DFT results

DFT (LDA) predicts that rock-salt PbSe in Fm-3m has a volume of 27.4 Å³ per atom. Measurements on it find a volume of 28.67 Å³/atom (298 K, diffraction).

DFT-PBEsol predicts that BSb in P63mc has a volume of 17.9 Å³ per atom.

SevenNet-l3i5 (machine-learned potential) predicts that Ruddlesden-Popper ZrSr2O4 has a volume of 16.0 Å³ per atom.

DFT (r2SCAN) gives hexagonal SnTaS2 in P63/mmc a volume of 21.0 Å³ per atom. When SnTaS2 (P63/mmc) is measured, the volume is 20.49 Å³/atom (diffraction).

SevenNet-0 (machine-learned potential) predicts that AuCu3-type Sn3Th in Pm-3m has a volume of 27.0 Å³ per atom. When it is measured, the volume is 26.31 Å³/atom (diffraction).

PET-MAD-S 1.6 (machine-learned potential) gives trigonal SnSi3C2Ge2 in P3m1 a volume of 16.9 Å³ per atom.

DFT-PBE predicts that SnZnTeSe in R3m has a volume of 28.9 Å³ per atom.

PBE+D3(BJ) gives hexagonal VBiC2 in P63mc ((0001) biaxial strain, ε = +2.4%) a volume of 16.8 Å³ per atom.

PBE+U predicts that orthorhombic SnTiSi2O8 in Immm has a volume of 10.0 Å³ per atom.

SevenNet-l3i5 (machine-learned potential) predicts that cubic TaSr2NaS6 in Fm-3m has a volume of 25.0 Å³ per atom.

DFT (LDA) gives WC-type VN (+3% uniaxial deformation along [1-100]) a volume of 8.3 Å³ per atom. Measurements on unstrained VN (Fm-3m) find a volume of 8.82 Å³/atom (293 K, diffraction).

MACE-MPA-0 (machine-learned potential) gives hexagonal Al3Ta2C4 in P63/mmc ((11-20) biaxial strain, ε = +1%) a volume of 11.4 Å³ per atom.

PET-OMat-S (machine-learned potential) gives rhombohedral AlScLa2O6 in R-3 (+0.5% uniaxial deformation along [1-100]) a volume of 12.3 Å³ per atom.

PET-OMat-S (machine-learned potential) predicts that Ta2Nb3C5 in R-3m (-1% biaxial strain in the (0001) plane) has a volume of 11.2 Å³ per atom.

DFT-PBE predicts that tetragonal Pd2BaP2 in I4/mmm (input structure in space group C2/m) has a volume of 19.9 Å³ per atom.

PET-MAD-S 1.6 (machine-learned potential) gives tetragonal ZnPbSTe in P4/mmm (pressure: 1.5 GPa) a volume of 25.2 Å³ per atom.

PBE+D3(BJ) predicts that rutile SnO2 ((001) biaxial strain, ε = -0.8%) has a volume of 12.3 Å³ per atom. When unstrained SnO2 (P42/mnm) is measured, the volume is 11.91 Å³/atom (diffraction).

DFT-PBE predicts that Nb2Se5 in I4/mmm has a volume of 40.1 Å³ per atom.

PET-MAD-S 1.6 (machine-learned potential) gives A15 PtMo3 ((111) biaxial strain, ε = -1%) a volume of 15.4 Å³ per atom. As measured, unstrained PtMo3 (Pm-3n) has a volume of 15.50 Å³/atom (diffraction).

DFT (LDA) gives hexagonal SnIn2ZnO6 in P-6m2 (pressure: 10 GPa) a volume of 11.8 Å³ per atom.

PBE+D3 predicts that Ga8Te3Se3S2 in Pm has a volume of 27.1 Å³ per atom.

DFT-PBE gives orthorhombic Nb2O5 in Pmmn a volume of 14.3 Å³ per atom. Measurements on Nb2O5 (C2/c) find a volume of 11.91 Å³/atom (diffraction).

SevenNet-l3i5 (machine-learned potential) gives cubic Zr4CuLiS8 in F-43m a volume of 20.9 Å³ per atom.

MACE-MPA-0 (machine-learned potential) gives InGaScAlO6 in Cm (+1.2% biaxial strain in the (001) plane) a volume of 12.4 Å³ per atom.